Computed values

| crystal | symmetry | system | theory | calculated E_gap [eV] | experimental value |
|---|---|---|---|---|---|
| gallium aluminum nitride Ga3AlN4 | #156 | (11-20)-oriented surface, 4.7 Å thick film | HSE06@PBE | 2.7 | Al0.25Ga0.75N (alloy): optical gap = 4.2 eV (film, nanostructure, 10 K, approximate absorption edge, waveguide layer in GaN quantum dot heterostructure, photoluminescence excitation) |
| NbP | P-6m2 | (11-20) surface, 4.9 Å film | PBEsol | 0.0 | bulk NbP (non-centrosymmetric tetragonal, I41md): band gap = 0 eV (metallic, no gap) |